First-principles data

formula & symmetry & system & theory & remark & result & measured \\
\hline
germanium monosulfide & - & atomically thin sheet, -0.75% uniaxial strain along a shortest lattice vector & HSE06@PBE & - & calculated band gap 2.52 eV & - \\
zirconium tungsten molybdenum nitride (ZrWMo2N4) & #164 & - & PET-OMat-S (machine-learned potential) & - & elastic constant C44 250.2 GPa; Poisson's ratio (Hill average) 0.228; longitudinal speed of sound in a polycrystal 7.506 km/s; transverse speed of sound in a polycrystal 4.456 km/s; elastic Debye temperature 668.5 K & - \\
MoP & P63/mmc & - & DFT-LDA & without LO-TO splitting & highest zone-center phonon 471 cm-1 & MoP (P-6m2): highest zone-centre phonon = 409 cm⁻¹ (single crystal, Raman at room temperature) \\
α-lithium aluminate & - & +1% biaxial strain in the (0001) plane & DFT (PBEsol) & - & calculated smallest direct gap 5.967 eV & - \\
Rb5Cl4I & #123 & - & DFT (PBE) & - & volume 39.4 Å³/atom & - \\
ruthenium niobium oxide (RuNbO4) & #65 & on the lattice of VNbO4 & DFT (PBE) & - & calculated band gap 0.00 eV & - \\
altaite (lead telluride) & - & - & SCAN & - & volume 34.1 Å³/atom & volume = 33.90 Å³/atom (diffraction) \\
TiWSi4 & Amm2 & - & r2SCAN meta-GGA & - & lattice constant a 3.849 Å; lattice constant b 3.372 Å; lattice constant c 12.88 Å; density 6.833 g/cm³; mean distance to the nearest neighbour 2.546 Å; shortest distance from W to its first shell of neighbours 2.581 Å & - \\
1T-TiSe2 & P-3m1 & at 4.5 GPa & PBE+D3(BJ) & - & lowest optical phonon at the zone centre (negative if imaginary) 147.7 cm⁻¹ & - \\
Cs2Pb2Cl3Br3 & P-4m2 & - & DFT (PBEsol) & - & hole mass (harmonic mean over directions) 0.189 m_e & - \\
tungsten tetraboride & #71 & -1.5% biaxial strain in the (001) plane & MACE-MPA-0 (machine-learned potential) & - & energy relative to the unstrained cell 4.860 meV/atom; mean in-plane stress, positive in tension -6.096 GPa & - \\
zinc tin aluminum oxide (ZnSnAl4O8) & #12 & +0.75% biaxial strain in the (001) plane & DFT (PBEsol) & - & lattice constant a 10.16 Å; lattice constant b 6.064 Å; lattice constant c 5.797 Å; density 4.668 g/cm³; mean distance to the nearest neighbour 1.899 Å; shortest distance from Sn to its first shell of neighbours 2.281 Å & - \\